Simulation summary

Task: estimate the DFT-PBEsol result for Pb$_{2}$SnSe$_{3}$ (I4/mmm) (under 4 GPa).
Answer: unit cell dimension a 4.188 Å, c-axis lattice parameter 17.77 Å, mass per unit volume 8.205 g/cm³, mean nearest-neighbor separation 2.931 Å, smallest first-neighbour distance of tin 2.901 Å and maximum first-shell Sn–neighbour separation r$_{max}$ 2.961 Å

Q: What does DFT-PBE give for SrCaRu$_{2}$O$_{6}$ (I-42m) (ε$_{biax}$ = +0.5% in the (001) plane)?
A: The (001) out-of-plane strain is -0.360 %.

Q: What does DFT (LDA) give for In$_{2}$Ga$_{2}$Se$_{3}$Te (P3m1)?
A: The mean atomic volume is 26.9 A^3/atom.

Q: What does DFT-PBE give for WRu$_{4}$Ir (Amm2) (-2.4% strain applied along the [100] axis)?
A: The calculated band-gap energy is 0.00 eV.

Task: estimate the DFT (LDA) result for an ultrathin sheet of GeSb$_{2}$Se$_{4}$ (remark: doubtful).
Answer: electron affinity χ 5.68 eV

Q: What does MACE-MPA-0 (machine-learned potential) give for LuScO$_{3}$ (I4/mcm) (remark: without LO-TO splitting)?
A: The highest-frequency Γ mode without LO–TO splitting is 830 cm^-1.

Q: What does MACE-MPA-0 (machine-learned potential) give for TiNb (Cmmm)?
A: The B$_{0}$ is 115 GPa.

Q: What does DFT-PBE give for Pb$_{5}$Zr$_{3}$Ti$_{2}$O$_{15}$ (R3m) (ε$_{biax}$ = +2.4% in the (0001) plane)?
A: The (0001) out-of-plane strain is -1.458 %.

Task: estimate the DFT-PBE result for SnSiO$_{4}$ (Cmmm) (+0.5% strain applied along the [001] axis).
Answer: maximum first-shell O–neighbour separation r$_{max}$ 2.296 Å and ⟨ε$_{⊥}$⟩ -0.155 %

Task: estimate the GW (G0W0@PBE) result for KO$_{3}$Br (R3m) ([0001], [11-20] shear strain component = +4.5%) (remark: doubtful: the step to a band edge, which was taken from another method's bands, may not hold here).
Answer: calculated band-gap energy 6.08 eV

Task: estimate the DFT-PBE result for AgCuO$_{2}$ (C2/m) (ε$_{biax}$ = -2% in the (001) plane).
Answer: cell length b 2.765 Å, c-axis lattice parameter 6.016 Å, mass per unit volume 6.540 g/cm³, mean nearest-neighbor separation 1.927 Å, smallest first-neighbour distance of oxygen 1.861 Å and maximum first-shell O–neighbour separation r$_{max}$ 1.861 Å
Measurements on AgCuO2 (C2/m) find a = 6.062, b = 2.802, c = 5.859 Å (powder X-ray diffraction, on the paper's own axes).

Task: estimate the rSCAN result for HfTi$_{3}$Si$_{3}$Ge (Pm) (ε$_{biax}$ = +1.2% in the (010) plane).
Answer: mean atomic volume 15.8 A^3/atom